First-principles data

Compound, Symmetry, Case, Functional, Remark, Result, measured
KCrS2, #166, biaxially strained by -3.6% in the (0001) plane, B3LYP, -, maximum spin magnetic moment on a single atom 2.833 μB, "unstrained KCrS2 (R-3m): ordered moment 3.04 μB (for Cr, powder neutron diffraction)"
Mg23Gd6C, #225, -, PBE+U, -, maximum spin magnetic moment on a single atom 7.000 μB, -
La4MnOS6, #186, -, GGA-PBE, not the ground state, maximum spin magnetic moment on a single atom 4.049 μB, -
Mo4AlS8, #216, -, WC, doubtful: the smearing may have much effect on the result, maximum spin magnetic moment on a single atom 0.000 μB, -
Ni3TeO6, R3, "+2% biaxial strain in the (0001) plane, other dimensions held", GGA-PBEsol, -, maximum spin magnetic moment on a single atom 1.477 μB; energy relative to the unstrained structure 10.33 meV/atom; mean in-plane stress σ_∥ (positive = tensile) 8.148 GPa, "unstrained Ni3TeO6 (R3): ordered moment 2.03 μB (for Ni, neutron powder diffraction)"
Sc6Mn6OsGa16, #71, -, GGA-PBE, -, maximum spin magnetic moment on a single atom 2.700 μB, -
α-NaVO2, -, -, GGA-PBEsol, not the ground state; doubtful, maximum spin magnetic moment on a single atom 1.782 μB, "NaVO2 (C2/m): ordered moment 0.98 μB (powder, for V)"
K2ReI6, #225, -, HSE06@PBE, not the ground state, maximum spin magnetic moment on a single atom 2.175 μB, -